Simulation summary

Calculations on Ti$_{2}$CN (space group Pmmn) (+0.8% strain applied along the [010] axis) with SCAN yield a DOS within ~0.2 eV of E$_{F}$ of 0.278 states/eV per atom.
With DFT-PBE, we obtain for orthorhombic WP a DOS within ~0.2 eV of E$_{F}$ of 0.404 states/eV per atom.
Calculations on Zn$_{2}$NiO$_{3}$ (space group P$\bar{3}$m1) (-1% equibiaxial strain in (0001)) with r²SCAN+rVV10 yield a V/N of 9.3 Å3/atom.
Calculations on V$_{4}$AlSe$_{8}$ (space group F$\bar{4}$3m) (in the V$_{4}$AlS$_{8}$ lattice) with DFT-HSE06 yield a magnetic moment per atom of 0.38 μB per atom.
Calculations on AlTaO$_{4}$ (space group I$\bar{4}$m2) with DFT-r2SCAN yield a ΔE$_{f}$ of -3.17 eV/atom.
Calculations on CdSnO3 (space group R32) (+3% biaxial strain in the (11-20) plane) with MACE-MPA-0+D3(BJ) (machine-learned potential) yield a ΔE vs. the undeformed cell of 12.96 meV/atom and a mean biaxial stress (tension positive) of 5.117 GPa.
With LDA (VWN), we obtain for Fe$_{8}$Co$_{7}$Ni (space group P4/mmm) (under 3 GPa pressure) a magnetic moment per atom of 2.18 μB per atom.
With PBE0, we obtain for Y3Sc2In3N8 (space group Cm) (+3% biaxial strain in the (010) plane) a calculated bandgap of 2.58 eV.
Calculations on WC-type VN (space group P$\bar{6}$m2) with DFT-r2SCAN yield a V/N of 8.5 Å3/atom. As measured, VN (Fm-3m) has a volume of 8.77 Å³/atom (diffraction).
With DFT-PBE, we obtain for CdZnS2 (space group R3m) an energy per atom referenced to the P$\bar{4}$m2 atomic arrangement of 13.90 meV/atom.
With DFT-PBEsol, we obtain for W2MoS9 (space group Cmmm) a ΔE$_{f}$ of -0.06 eV/atom.
With PET-MAD-S 1.6 (machine-learned potential), we obtain for NbCu (space group P4/nmm) an elastic modulus C$_{11}$ of 171.0 GPa, an elastic modulus C$_{12}$ of 181.5 GPa, an elastic modulus C$_{13}$ of 111.2 GPa, an elastic modulus C$_{33}$ of 244.0 GPa and an elastic modulus C$_{44}$ of 51.07 GPa.
Calculations on Mg$_{4}$Se$_{3}$Te (space group P3m1) with DFT (LDA) yield a harmonic average of the effective mass of holes over crystal directions of 0.458 mₑ.
With BLYP, we obtain for HfZrN$_{2}$ (space group P4/mmm) (-0.5% strain applied along the [110] axis) a V/N of 12.4 Å3/atom.
Calculations on Mo4S3Se2Te3 (space group Pm) (+2% biaxial strain in the (001) plane) with HSE06@PBE yield a calculated lowest direct bandgap of 1.376 eV.
Calculations on In$_{2}$GaAlSe$_{6}$ (space group P$\bar{6}$m2) with SevenNet-l3i5 (machine-learned potential) yield a bulk elastic modulus of 52 GPa.
Calculations on B2 TiZn (initial space group: Pmma) with DFT-PBEsol yield a calculated bandgap of 0.00 eV.
Calculations on TaNb3O8 (space group P2/m) with DFT-r2SCAN yield a cell length a of 4.943 Å, a lattice parameter b of 2.890 Å, a c lattice constant of 9.898 Å, a theoretical density of 6.901 g cm⁻³, a nearest-neighbor distance averaged over all atoms of 1.993 Å and a β (conventional cell) of 90.02 deg.
Calculations on SrZrO$_{3}$ (space group Cmcm) (-2.25% equibiaxial strain in (001)) with DFT-PBEsol yield a cell length a of 7.957 Å, a lattice parameter b of 8.053 Å, a c lattice constant of 8.362 Å, a theoretical density of 5.625 g cm⁻³, a nearest-neighbor distance averaged over all atoms of 2.164 Å and a shortest Sr–X distance (X in the first shell) of 2.457 Å. Experiment gives unstrained SrZrO3 (orthorhombic-I perovskite, Pnma) a density of 5.46 g/cm³ (298 K, theoretical density).
Calculations on NaCl-type LiBr (under 5 GPa pressure) with PET-OMAD-S (machine-learned potential) yield a V/N of 17.4 Å3/atom. In experiments on LiBr (Fm-3m) at ambient pressure, the volume is 20.81 Å³/atom (diffraction).
With DFT (LDA), we obtain for Ni$_{4}$SiGe$_{3}$ (space group Pm) (+2.4% shear deformation between [001] and [100]) a nearest-neighbor distance averaged over all atoms of 2.289 Å, a shortest Ge–X distance (X in the first shell) of 2.278 Å and a maximum first-shell bond length around germanium of 2.801 Å.
Calculations on CrAl2 (space group P6/mmm) with DFT-PBEsol yield a V/N of 13.5 Å3/atom.
Calculations on In$_{2}$Ga$_{3}$Al$_{3}$N$_{8}$ (space group Pm) (Pm configuration, 60% heteroatomic pairs) with DFT-PBEsol yield a V/N of 12.0 Å3/atom.
Calculations on PHF2 (space group P212121) (-2.25% biaxial strain in the (001) plane, other dimensions held) with rev-vdW-DF2 yield a calculated lowest direct bandgap of 3.233 eV.